Computed values

Within r2SCAN, LaY₂Cd in P4/mmm, no. 123 is found to have a cell volume per atom of 31.0 A^3/atom.
BaSrCu₃O₅ in Amm2, no. 38 was studied in LDA, where its cell volume per atom equals 13.5 A^3/atom.
Within r2SCAN+rVV10+SOC, SrPb5Te6 in C2/m is found to have a cell volume per atom of 34.6 A^3/atom.
Within r2SCAN-L, ZnYSn2 in P4/mmm is found to have a cell volume per atom of 23.3 A^3/atom.
Within PBEsol, NaRb4NBr2 in R-3m is found to have a cell volume per atom of 33.7 A^3/atom.
Within r2SCAN, V2Au in C2/m (-2.4% uniaxial strain along [001]) is found to have a cell volume per atom of 14.5 A^3/atom.
Within r2SCAN, NbPt₂Al in P4/mmm, no. 123 is found to have a cell volume per atom of 15.2 A^3/atom.
Within r2SCAN, FrNa₂AsTe₄ in I4̄2m, no. 121 is found to have a cell volume per atom of 40.7 A^3/atom.
Within HSE06, VNi₂ in Cmcm, no. 63 (remark: doubtful) is found to have a cell volume per atom of 11.2 A^3/atom. In the lab, VNi2 (Immm) shows a volume of 11.57 Å³/atom (diffraction).
Within HSE12, Y₄In₂O in I4/mmm, no. 139 is found to have a cell volume per atom of 25.2 A^3/atom.
Na5CuO4 in C2/m was studied in r2SCAN-L, where its cell volume per atom equals 13.8 A^3/atom.
InPdCu₂Sn₈ in I4/mmm, no. 139 was studied in r2SCAN, where its cell volume per atom equals 24.3 A^3/atom.
Within PBEsol, YTi2N3 in I4/mmm (at 3 GPa) is found to have a cell volume per atom of 10.9 A^3/atom.
Within PBEsol, W4C3 in I4/mmm is found to have a cell volume per atom of 11.2 A^3/atom.
Within SCAN, Ge₃Al₅ in Cmmm, no. 65 is found to have a cell volume per atom of 16.9 A^3/atom.
CaLaRu₂Sn₂ in P4mm, no. 99 ((001) plane strained biaxially by +1.5%) was studied in r2SCAN, where its cell volume per atom equals 25.0 A^3/atom.
Within r2SCAN, GaGeSb in P3̄m1, no. 164 is found to have a cell volume per atom of 27.0 A^3/atom.
ScTa₃Ag₄ in I4mm, no. 107 was studied in r2SCAN+SOC, where its cell volume per atom equals 17.9 A^3/atom.
Na₂LiAg₃C₆ in R32, no. 155 was studied in r2SCAN, where its cell volume per atom equals 19.7 A^3/atom.
Within PET-OMAD-S (machine-learned potential), Ti₅Pd in P4/mmm, no. 123 (remark: doubtful: it relaxed to a cell whose proportions differ from the given one's by over 8%) is found to have a cell volume per atom of 16.1 A^3/atom.
Within LDA, Mo4ZnInC2 in P-6m2 is found to have a cell volume per atom of 13.3 A^3/atom.
InSb2O4Br in P4/mmm was studied in r2SCANh, where its cell volume per atom equals 15.7 A^3/atom.
Within HSE06, Ti₂TaMoNb₂C₆ in C2, no. 5 ((001) plane strained biaxially by -1.5%) is found to have a cell volume per atom of 10.3 A^3/atom.
HfPtZn in P2₁/m, no. 11 was studied in HSE06, where its cell volume per atom equals 17.2 A^3/atom.
ε-tricobalt nitride was studied in MACE-MPA-0 (machine-learned potential), where its cell volume per atom equals 9.4 A^3/atom.
Li2TeBr4I2 in I4/m was studied in PBEsol, where its cell volume per atom equals 35.0 A^3/atom.
Within PBEsol, MgZnCd₅O₇ in Cm, no. 8 is found to have a cell volume per atom of 14.7 A^3/atom.
PdAlO₂ in P6₃/mmc, no. 194 was studied in AM05, where its cell volume per atom equals 10.3 A^3/atom.
Within LAK, BaCoIrO₆ in P312, no. 149 is found to have a cell volume per atom of 14.4 A^3/atom.
Within SevenNet-0 (machine-learned potential), CsAuCdSe2 in Cmme is found to have a cell volume per atom of 33.3 A^3/atom.
BaSr8As6 in R-3 was studied in PBEsol, where its cell volume per atom equals 32.1 A^3/atom.
Within rVV10, Sb₂SSe₂ in C2/m, no. 12 is found to have a cell volume per atom of 27.1 A^3/atom.